DFT results

MgRhZn in Amm2, (100)-plane biaxial strain: +2% | r2SCAN+rVV10 | calculated band gap 0.0 eV
In2B5N6P in R3m | r²SCAN | density of states within about 0.4 eV of the Fermi level 0.123 states/eV per atom
ZrNiGe in P63mc | HSE | formation energy -0.9 eV per atom
SrMgLaIn in P4mm | SCAN+rVV10 | formation energy -0.4 eV per atom
CsRbKNaS2 in Pmm2 | AFQMC | cohesive energy 2.796 eV/atom
Si<sub>6</sub>GeCSn<sub>4</sub> in C2, (001)-plane biaxial strain: +2.4% | PET-MAD-S 1.6 (machine-learned potential) | volume 23 Å³ per atom
PbGeTe<sub>4</sub> in I422, (001)-plane biaxial strain: -0.5% | GGA-PBEsol | calculated band gap 0.0 eV
Sr2SiO4 in Fddd | GGA-PBEsol | bulk modulus 91 GPa
NbPt<sub>2</sub> in Immm | optB88-vdW (remark: without LO-TO splitting) | highest zone-center phonon frequency 193 cm⁻¹
Ta<sub>2</sub>O<sub>5</sub> in Pmmn | PBE0 | calculated smallest direct gap 5.176 eV [observed: Ta2O5 (Amm2): band gap 4.0 eV (powder, diffuse reflectance)]
Nb<sub>2</sub>Si in I4/mcm | r²SCAN | density of states within about 0.2 eV of the Fermi level 0.638 states/eV per atom | shear modulus (Hill average) 103.5 GPa | Young's modulus (Hill average) 265.2 GPa | elastic constant C11 315.2 GPa | elastic constant C12 138.1 GPa | elastic constant C13 152.5 GPa
infinite-layer SrCuO<sub>2</sub> | PET-OMAD-S (machine-learned potential) | volume 13 Å³ per atom
BiSc<sub>3</sub>Te<sub>6</sub> in R3m | DFT-LDA | mean electron effective mass 0.62 electron masses
10H-SiC in P3m1, (10-10)-plane biaxial strain: -0.5% | r²SCAN | volume 10 Å³ per atom [observed: unstrained SiC (P3m1): volume 10.34 Å³/atom (diffraction)]
Al<sub>2</sub>CO in R-3m | TPSS | hole mass (harmonic mean over directions) 0.617 m_e
SrGa<sub>2</sub>Ge<sub>2</sub>O<sub>8</sub> in P-3 | r²SCAN | mean electronic relative permittivity 2.835 | long-wavelength refractive index (mean over directions) 1.684 | birefringence (extraordinary less ordinary index) -0.002
RbY<sub>2</sub>InS<sub>4</sub> in P-6m2, (11-20)-plane biaxial strain: -1% | r²SCAN | volume 26 Å³ per atom
AuCuIn<sub>2</sub>Te<sub>4</sub> in I-4 | GGA-PBEsol | lowest optical phonon at the zone centre (negative if imaginary) 32.91 cm⁻¹
Zn<sub>2</sub>Sn<sub>3</sub>O<sub>8</sub> in C2/m | r²SCAN | calculated band gap 2.1 eV
Ta<sub>4</sub>Zr<sub>2</sub>C<sub>3</sub> in P3m1 | r2SCAN-L (remark: doubtful: it includes the strain energy of another functional's geometry) | formation energy -0.6 eV per atom
Al<sub>4</sub>CO<sub>4</sub> in Cmc2<sub>1</sub>, uniaxially strained by +2% along [010] | r2SCAN+D3(BJ)-ATM | energy relative to the unstrained cell 2.011 meV/atom | uniaxial stress, positive in tension 2.642 GPa
ordered Ga<sub>1.5</sub>Al<sub>0.5</sub>PBi in R3m | GGA-PBEsol | elastic constant C33 108.3 GPa | elastic constant C44 23.98 GPa | Poisson's ratio (Hill average) 0.296 | longitudinal speed of sound in a polycrystal 3.949 km/s | transverse speed of sound in a polycrystal 2.126 km/s | elastic Debye temperature 239.6 K
PtCu<sub>2</sub> in Fm-3m | HSE | formation energy 0.3 eV per atom
Ir3Co in Pm-3m | GGA-PBEsol | resistivity at 300 K 9 μΩ cm
ordered Hg<sub>0.375</sub>Cd<sub>0.625</sub>S in R3m | PET-MAD-S 1.6 (machine-learned potential) | shear modulus (Hill average) 13.08 GPa | Young's modulus (Hill average) 36.49 GPa | elastic constant C11 81.28 GPa | elastic constant C12 49.70 GPa | elastic constant C13 43.78 GPa | elastic constant C33 85.70 GPa
Cr<sub>4</sub>IrRh<sub>3</sub> in I4/mmm | MS-PBEl | density of states within about 0.4 eV of the Fermi level 0.928 states/eV per atom
ordered BeCdZn<sub>0.5</sub>Hg<sub>0.5</sub>S<sub>3</sub> in Cm, [100], [010] shear strain component = +0.75% | DFT-LDA | calculated band gap 1.1 eV
RbSrCaO<sub>6</sub>I in R3, 2.5 GPa | r²SCAN | change in volume -3.714 %
Mg3CdSSeTe2 in Cm, at 4 GPa | optB88-vdW | calculated smallest direct gap 1.697 eV
LiClF<sub>2</sub> in R-3m | GGA-PBEsol (remark: doubtful) | hole mass (harmonic mean over directions) 1.387 m_e
YRh4P3 in P4/mmm | PET-MAD-S 1.6 (machine-learned potential) | elastic constant C44 72.18 GPa | Poisson's ratio (Hill average) 0.281 | longitudinal speed of sound in a polycrystal 5.891 km/s | transverse speed of sound in a polycrystal 3.250 km/s | elastic Debye temperature 437.6 K
HfScNi<sub>4</sub>Si<sub>4</sub> in Cmmm | PET-OMAD-S (machine-learned potential) | transverse speed of sound in a polycrystal 3.004 km/s | elastic Debye temperature 422.1 K